DFT results

Rb5RhTeO2 (P4/mmm) / BEEF-vdW / magnetization M: 0.22 μB/atom
GdPd2Ga3 (P6/mmm), on the lattice of GdPd2Al3 / rVV10+U / magnetization M: 1.21 μB/atom
MnOs6Al5 (Cmmm) / DFT-r2SCAN / magnetization M: 0.18 μB/atom
HfTiAg3 (P4mm) / DFT (LDA) / magnetization M: 0.04 μB/atom
Na6CrFeSi2C2O14 (Pm), strained +2.25% in shear between [010] and [100] / DFT-r2SCAN (remark: not the ground state) / magnetization M: 0.31 μB/atom
AlFeO3 (R3c) / PBEsol+SOC (remark: not the ground state) / magnetization M: 1.00 μB/atom; vs expt.: AlFeO3 (orthorhombic, Pna21): saturation moment per atom 0.08 μB (powder, approximate, spontaneous magnetization per Fe)
C15 uranium dialuminide / PBEsol+SOC / magnetization M: 0.65 μB/atom
Sc4ZrFe5 (P4/mmm), at 2 GPa / HSEsol / magnetization M: 0.74 μB/atom
Ni2In-type MnNiSi / r2SCAN-L / magnetization M: 0.86 μB/atom; vs expt.: MnNiSi (Pnma): net moment 0.873 μB/atom
EuIrPb (P4/nmm), under 4 GPa / PBEsol+SOC / magnetization M: 2.26 μB/atom
C5H13Cl3N2Mn (P21) / rVV10 / magnetization M: 0.21 μB/atom
Fe6PtNi (P4/mmm), 67% unlike-species pairs, P4/mmm ordering / DFT-PBEsol / magnetization M: 2.16 μB/atom
Cr2NiPt5 (I4/mmm) / DFT-HSE06 / magnetization M: 1.09 μB/atom
O (oxygen) (P42/mnm), under 4 GPa / r2SCAN+D3(BJ)+SOC / magnetization M: 1.00 μB/atom
Co4Al3Ge (P4/mmm), under 10 GPa / AM05 / magnetization M: 0.12 μB/atom
Ti3Co5Al4 (Pmm2), +4.5% biaxial strain parallel to (010) / DFT-PBEsol / magnetization M: 0.01 μB/atom